DFT results

Calculations on PdRhLa₂ (Amm2, No. 38) with GGA-PBEsol yield a bulk modulus K of 82 GPa.

With HSE06 hybrid DFT, we obtain for AuNb₂C (R-3m, No. 166) (biaxially strained by +1% in the (10-10) plane) a DOS within ~0.2 eV of E_F of 0.401 states/eV per atom, a mean Fermi velocity ⟨v_F⟩ of 5.909 10⁵ m/s, a strain energy E_s of 3.565 meV/atom and a half-trace of the in-plane stress tensor (compression negative) of 3.842 GPa.

Calculations on Sc₂SbBi (P6₃/mmc, No. 194) (2 GPa) with PET-OMat-S (machine-learned potential) yield an atomic volume of 26.0 A^3/atom.

With RPA@r2SCAN, we obtain for B6AsN5 (P31m) a ΔH_f of -0.64 eV per atom.

With PET-OMat-S (machine-learned potential), we obtain for MoFeCoPb (F-43m) a lowest optical phonon frequency at Γ (imaginary shown as negative) of 96.84 cm^-1.

Calculations on Mo₃V₅ (P4/mmm, No. 123) with GGA-PBEsol yield a lowest optical phonon frequency at Γ (imaginary shown as negative) of 33.11 cm^-1.

Calculations on BiSbIn₂O₆ (Pmn2₁, No. 31) (+2% [001] uniaxial strain, lateral dimensions fixed) with r2SCAN meta-GGA yield a mean nearest-neighbour distance of 2.115 angstrom, a shortest bond length from Bi to its first coordination sphere of 2.156 angstrom and a longest Bi–X distance (X = first-shell neighbor) of 2.222 angstrom.

With AM05, we obtain for SnMo₃ (P4/mmm, No. 123) a ΔH_f of 0.25 eV per atom.

Calculations on Pb₃SiGe₈ (P1, No. 1) with PET-OMat-S (machine-learned potential) yield a ΔH_f of 0.17 eV per atom.

With Stillinger-Weber (force field), we obtain for Hg₂Cd₃SeTe₄ (R3m, No. 160) a lowest optical phonon frequency at Γ (imaginary shown as negative) of 25.86 cm^-1.

With r2SCAN meta-GGA, we obtain for LaAlO₃ (lanthanum aluminum oxide) (R-3, No. 148) a lowest optical phonon frequency at Γ (imaginary shown as negative) of 135.3 cm^-1, an average ε_∞ of 4.077, a n_avg (long-wavelength limit, mean over directions) of 2.019 and a birefringence Δn (n_e − n_o) of -0.041. Measurements on LaAlO3 (R-3c) find a refractive index of 2 (at 1240 nm, spectroscopic ellipsometry). Measurements on LaAlO3 (phase not stated) find an electronic permittivity of 4.

With GGA-PBEsol, we obtain for HgZn₃S₂Se₂ (C2, No. 5) a bulk modulus K of 67 GPa.

With r2SCAN meta-GGA, we obtain for Mg2CdZnSe4 (Cm) (+1.6% biaxial strain in the (001) plane) a length of lattice vector a of 15.73 angstrom, a b lattice parameter of 4.255 angstrom, a lattice parameter c of 7.188 angstrom, a density ρ of 4.269 g/cm^3, a mean nearest-neighbour distance of 2.536 angstrom and a shortest bond length from Zn to its first coordination sphere of 2.477 angstrom.

Calculations on ZnRh₃Ca₂ (R-3m, No. 166) with rev-vdW-DF2 yield a DOS within ~0.4 eV of E_F of 0.864 states/eV per atom.

Calculations on BiCu₂KCl₆ (R-3, No. 148) with GGA-PBEsol yield a CBM effective mass of 0.70 mₑ.

Calculations on face-centered cubic zinc with PET-OMat-S (machine-learned potential) yield an atomic volume of 15.2 A^3/atom. Measurements on Zn (P63/mmc) find a volume of 15.21 Å³/atom (diffraction).